{"formula": "SrMg₄", "sg": "I4/m, No. 87", "xc": "r²SCAN", "volume [Å³ per atom]": 28.1, "measured": "SrMg4 (P63/mmc): volume 30.15 Å³/atom (diffraction)"}
{"formula": "La2SiAt2", "sg": "P-3m1", "xc": "r²SCAN+rVV10", "volume [Å³ per atom]": 38.9}
{"formula": "Cs₂BaCu₂H₆", "sg": "C2/m, No. 12", "xc": "r²SCAN", "volume [Å³ per atom]": 20.9}
{"formula": "CoSc6Te5", "sg": "C2/m", "xc": "r²SCAN+rVV10", "volume [Å³ per atom]": 24.6}
{"formula": "Zr₃Cu₂Ga₄", "sg": "C2/m, No. 12", "xc": "r²SCAN", "volume [Å³ per atom]": 16.8}
{"formula": "RbCeCoO₄", "sg": "P2₁/m, No. 11", "xc": "r²SCAN+U", "volume [Å³ per atom]": 16.9}
{"formula": "CuAt", "sg": "I4/m, No. 87", "xc": "r²SCAN+rVV10", "volume [Å³ per atom]": 31.1}
{"formula": "Ag₈TeSe₆", "sg": "Pmn2₁, No. 31", "xc": "r²SCAN", "volume [Å³ per atom]": 23.3}